formula & space group & case & functional & computed band gap [eV] & lab value \\
\hline
cubic CuAgZnIn & F-43m & - & HSE12 & 0.0 & - \\
monoclinic ordered Cd$_{0.75}$Zn$_{0.25}$O & Pm & [001]–[010] shear strain: +3.6% & SOGGA11-X & 3.2 & unstrained Cd0.75Zn0.25O (alloy, Fm-3m): optical gap = 2.8 eV \\